{"compound": "fluorite-type nickel disilicide", "system": "at 2 GPa", "method": "LDA", "volume [Å³/atom]": 12.7, "experiment": "NiSi2 (Fm-3m) at ambient pressure: volume 13.17 Å³/atom (diffraction)"}
{"compound": "TiAlN2", "space_group": "I-42d, no. 122", "method": "PBEsol", "elastic constant C33 [GPa]": 253.3, "elastic constant C44 [GPa]": 103.7, "Poisson's ratio (Hill average)": 0.330, "longitudinal speed of sound in a polycrystal [km/s]": 8.950, "transverse speed of sound in a polycrystal [km/s]": 4.510, "elastic Debye temperature [K]": 672.5}
{"compound": "β-cristobalite silica", "space_group": "I-42d, no. 122", "system": "+1.5% biaxial strain in the (001) plane", "method": "HSE06@PBE", "calculated smallest direct gap [eV]": 7.627, "experiment": "unstrained SiO2 (P42/mnm): optical gap 8.75 eV (single crystal, 290 K, optical absorption threshold)"}
{"compound": "half-Heusler TiPdSn", "space_group": "F-43m, no. 216", "method": "PET-MAD-S 1.6+D3(BJ) (machine-learned potential)", "mean lattice thermal conductivity at 300 K [W/(m K)]": 15.88, "mean lattice thermal conductivity at 300 K with a single isotope of each element [W/(m K)]": 16.49}